crystal; symmetry; system; experiment; method; remark; highest spin magnetic moment among all atomic sites [Bohr magnetons]
Ba₂CaV₃O₉; C2/m; -; -; PBE+U; -; 1.050
Gd₃Rh₃Al₈; Immm; -; -; PBE+U; -; 6.970
FeVO₄ (iron vanadate); Cmcm; +2.25% shear strain between [001] and [010]; unstrained FeVO4 (P-1): ordered moment 4.51 μB (for Fe, the largest of three sites, along the ellipse's major axis, at 2 K, by neutron diffraction); AM05+U; not the ground state; 4.274
CuSnO₃ (copper stannate); C2/m; -; -; LDA+U; -; 0.647
Ni₂Si₂O₇; C2/m; -; -; PBE+U; -; 1.590
GdGa₂AlO₆; Cm; on the lattice of InGa2AlO6; -; GGA-PBE; -; 6.759
Sr3HfMoO7; I4mm; -; -; r²SCAN; doubtful; 1.391
VCl₂ (vanadium(II) chloride); C2/m; +1.5% biaxial strain in the (001) plane; -; optB88-vdW; -; 2.543